Compound; Symmetry; System; Method; Remark; Result; expt.
Zr-Pt-Al-Bi compound Zr2Pt2AlBi; I-42d; -; PET-MAD-S 1.6 (machine-learned potential); -; "G_Hill 46.68 GPa; Young's modulus E in the Hill approximation 125.1 GPa; elastic tensor component C11 190.1 GPa; elastic tensor component C12 102.3 GPa; elastic tensor component C13 98.33 GPa; elastic tensor component C33 196.5 GPa"; -
In4Ga3As3Sb4; P1; Cd substituting for In (site 1 of 4), 1 in 8; PET-OMAD-S (machine-learned potential); -; substitution energy E_sub 0.41 eV; -
ordered Rb0.5K0.5Mg3CdP3; Fmm2; -; DFT (LDA); -; atomic volume 22.6 Å³ per atom; -
MoNi9Al2; P4/mmm; -; hybrid DFT (HSE06); -; density of electronic states g(E) within roughly 0.4 eV on either side of the Fermi level 0.315 states/eV per atom; -
Ti-In compound Ti2In5; P4/mbm; Zr_Ti, sublattice concentration 1/8; hybrid DFT (HSE06); -; density of electronic states g(E) within roughly 0.4 eV on either side of the Fermi level 0.490 states/eV per atom; -
ordered MgSi0.5Ge0.5O3; P1; neutral V_Mg (4-fold site), 30-site supercell, all Δμ = 0 relative to the elemental phases; BLYP; doubtful: it includes the strain energy of another functional's geometry; formation energy E_f 5.79 eV; -
Au-Ag compound AuAg4; I4/mmm; (1 1 0) surface, 4.1 Å thick; r2SCAN+SOC; doubtful: it includes the strain energy of another functional's geometry; surface energy γ 1.07 J/m^2; -
ordered CdS0.75Te0.25; R3m; (11-20) surface, 10.6 Å thick; MACE-MPA-0 (machine-learned potential); -; surface energy γ 0.21 J/m^2; -
LaNi4Si; Cmmm; neutral Si vacancy, 36-atom cell, from the pure elements; MS0; doubtful: it includes the strain energy of another functional's geometry; formation energy E_f 3.12 eV; -
K4PdP2S8; P-1; -; hybrid DFT (HSE06); -; "calculated maximum bandgap in the neighbourhood of the Fermi energy 2.853 eV; calculated highest occupied to lowest unoccupied eigenvalue gap 2.853 eV"; -
strontium niobium iron oxide (Sr3NbFe2O9); P-3m1; neutral V_Sr (site 2 of 2), cell size N_atoms = 45; DFT (PBEsol); -; "density of electronic states g(E) within roughly 0.4 eV on either side of the Fermi level 0.251 states/eV per atom; spin polarization ratio near the Fermi energy -20.93 %; cell spin magnetic moment 20.39 μB; largest local magnetic moment (spin contribution) 2.755 μB"; -
ordered Ba0.5Sr0.5PdGa; P-3m1; neutral V_Ga, cell size N_atoms = 24; vdW-DF-C09; -; density of electronic states g(E) within roughly 0.4 eV on either side of the Fermi level 0.647 states/eV per atom; -
nickel tungsten oxide (NiWO4); P2/c; As_W, x_As = 12.5%; DFT (r2SCAN); not the ground state; "calculated maximum bandgap in the neighbourhood of the Fermi energy 1.521 eV; calculated highest occupied to lowest unoccupied eigenvalue gap 0.000 eV"; undoped NiWO4 (monoclinic wolframite, P2/c): band gap 3.0 eV (powder, 300 K, optical absorption)
RhCu4Al5; -; (110) film, about 9 Å thick ({310} on the underlying cubic axes), with Ni for the outermost Cu; hybrid DFT (HSE06); -; density of electronic states g(E) within roughly 0.2 eV on either side of the Fermi level 0.326 states/eV per atom; -
TiNb2Mo5; I4/mmm; -; DFT (PBEsol); -; density of electronic states g(E) within roughly 0.4 eV on either side of the Fermi level 0.764 states/eV per atom; -
strontium gold tin selenide (SrAu2SnSe4); I222; (0 1 0) surface, 11.8 Å thick; DFT (r2SCAN); -; ionization potential (IP) 5.57 eV; -
Ni-Al-Ag-Cu compound Ni3AlAg2Cu9; Cm; -; DFT (r2SCAN); -; atomic volume 12.2 Å³ per atom; -
V-Fe-Pt compound V2Fe3Pt3; C222; -; MACE-MPA-0 (machine-learned potential); -; ΘD (elastic) 384.0 K; -
strontium mercury phosphide (Sr2HgP2); Cmc21; -; hybrid DFT (HSE06); -; E_form -0.94 eV/atom; -
lanthanum yttrium aluminum carbide (LaY2AlC); P4/mmm; neutral V_La, 40-site supercell, all Δμ = 0 relative to the elemental phases; PET-OMat-S (machine-learned potential); -; formation energy E_f 2.86 eV; -
La2SeF2Cl2; R-3m; 2D form, 2 layers thick; r2SCAN+rVV10; -; electron affinity χ 3.92 eV; -
Rb2CaCdF6; Fm-3m; In substituting for Cd, 1 in 4; DFT (PBEsol); -; substitution energy E_sub 0.83 eV; -
Ca2ZnNAs; P21/m; -; DFT (PBEsol); -; atomic volume 19.1 Å³ per atom; -
ordered ZnS0.2Te0.1Se0.7; P1; distant dopant pair; DFT (LDA); doubtful: it includes the strain energy of another functional's geometry; energy of the pair relative to the two isolated defects -0.035 eV; -
AuCu2Zn; I4/mmm; (100) surface, 7.5 Å film; r2SCAN+SOC; doubtful: the k-mesh, or the interpolation on it, may be too coarse; density of electronic states g(E) within roughly 0.2 eV on either side of the Fermi level 0.305 states/eV per atom; -
Cd2HgSe3; P21; neutral Cd-on-Hg antisite, 24-atom cell, from the pure elements; DFT (r2SCAN); -; formation energy E_f -1.04 eV; -
ordered Ga0.75Al0.25N; R3m; neutral V_Ga (site 2 of 3), 32-site supercell, all Δμ = 0 relative to the elemental phases; hybrid DFT (HSE06); -; formation energy E_f 7.46 eV; -
Ti-Cu-Al compound Ti3Cu2Al4; C2/m; (0 0 1) surface, 20.3 Å thick; BEEF-vdW; -; density of electronic states g(E) within roughly 0.2 eV on either side of the Fermi level 0.621 states/eV per atom; -
platinum silicide (Pt4Si); P4/nmm; neutral V_Pt (12-fold site), Si-rich environment, 40 atoms per supercell; DFT (r2SCAN); -; formation energy E_f 0.54 eV; -
NbPd; P4/mmm; (101) surface, 9.2 Å film; DFT (PBEsol); -; calculated band-gap energy 0.00 eV; -
titanium antimonide (Ti3Sb); Pm-3m; -; PET-OMat-S (machine-learned potential); -; atomic volume 17.8 Å³ per atom; Ti3Sb (Pm-3n): volume 17.76 Å³/atom (diffraction)
V-Au compound VAu3; P4/nmm; (1 0 1) surface, 9.1 Å thick; PET-OMAD-S (machine-learned potential); -; surface energy γ 1.51 J/m^2; -